Q: What does PBEsol give for C1 Ge3 Sn6 (R3m) (at 3 GPa)?
A: The volume per atom is 25.9 Å³/atom.

Q: What does PBEsol give for Al1 Co3 Ga1 Sr1 (P6_3/mmc)?
A: The volume per atom is 15.2 Å³/atom.

Q: What does PET-OMat-S (machine-learned potential) give for ordered Hf0.5Ti0.5Ir2Zn (P4/mmm)?
A: The volume per atom is 15.1 Å³/atom.

Task: estimate the r2SCAN result for Hf1 In5 (Cmmm).
Answer: volume per atom 23.5 Å³/atom

Task: estimate the PET-OMAD-S (machine-learned potential) result for ordered Hf0.5Zr0.5RuSn (P-4m2).
Answer: volume per atom 20.6 Å³/atom

Q: What does HSEsol+SOC give for Sc6Sn2SiTe3 (C2/m) (at 2 GPa)?
A: The volume per atom is 23.4 Å³/atom.

Q: What does HSE06 give for Cu1 O4 Sr2 (I4/mmm)?
A: The volume per atom is 13.0 Å³/atom.

Q: What does BEEF-vdW give for Ga1 N1 (+2% biaxial strain in the (11-20) plane)?
A: The volume per atom is 12.2 Å³/atom.
Experiment gives unstrained Ga1 N1 (P63mc) a volume of 11.52 Å³/atom (diffraction).

Task: estimate the MS1 result for beta-Y2NCl3.
Answer: volume per atom 24.1 Å³/atom
As measured, it has a volume of 21.86 Å³/atom (diffraction).

Task: estimate the rVV10 result for Bi1 I1 S1 (C2/m).
Answer: volume per atom 32.1 Å³/atom
As measured, Bi1 I1 S1 (Pnma) has a volume of 29.62 Å³/atom (diffraction).

Task: estimate the PBEsol result for F6 Fr2 Ga1 Na1 (Fm-3m).
Answer: volume per atom 17.0 Å³/atom

Task: estimate the HSE03 result for Pd1 Y1 (Cmcm) (-2.4% uniaxial strain along [010]).
Answer: volume per atom 22.3 Å³/atom

Q: What does PBEsol give for ordered Cd0.5Zn0.5S (Cm)?
A: The volume per atom is 21.8 Å³/atom.

Task: estimate the r2SCAN result for Br1 Cl1 H4 O2 V1 (Cm) (remark: not the ground state).
Answer: volume per atom 13.6 Å³/atom

Task: estimate the PBEsol result for As1 Na1 Sn1 (P3m1).
Answer: volume per atom 27.1 Å³/atom

Task: estimate the PET-MAD-S 1.6 (machine-learned potential) result for ordered Ag2AuTa0.5Nb0.5Se2S2 (Pmm2).
Answer: volume per atom 28.2 Å³/atom

Q: What does r2SCAN give for wurtzite InP (P6_3mc)?
A: The volume per atom is 25.7 Å³/atom.
Experiment gives InP (F-43m) a volume of 25.03 Å³/atom (diffraction).

Q: What does SevenNet-l3i5 (machine-learned potential) give for O2 W1 (Fm-3m)?
A: The volume per atom is 11.0 Å³/atom.
When O2 W1 (P21/c) is measured, the volume is 11.09 Å³/atom (diffraction).

Q: What does r2SCAN+D3(BJ) give for EuGe2-type BaSi2?
A: The volume per atom is 25.1 Å³/atom.
Experiment gives BaSi2 (P-3m1) a volume of 25.20 Å³/atom (diffraction).

Task: estimate the r2SCAN result for LaYGaSn (Amm2).
Answer: volume per atom 28.1 Å³/atom

Q: What does WC give for ordered Al0.5Ga0.5As0.75Sb0.25 (Amm2)?
A: The volume per atom is 24.4 Å³/atom.

Task: estimate the PBEsol result for Be1 Te1 (P4_2/mnm).
Answer: volume per atom 23.1 Å³/atom

Q: What does Stillinger-Weber (force field) give for ordered Cd0.625Hg0.375S (P3m1)?
A: The volume per atom is 25.0 Å³/atom.

Task: estimate the r2SCAN result for ordered In0.5Al0.5S (C2/m).
Answer: volume per atom 25.5 Å³/atom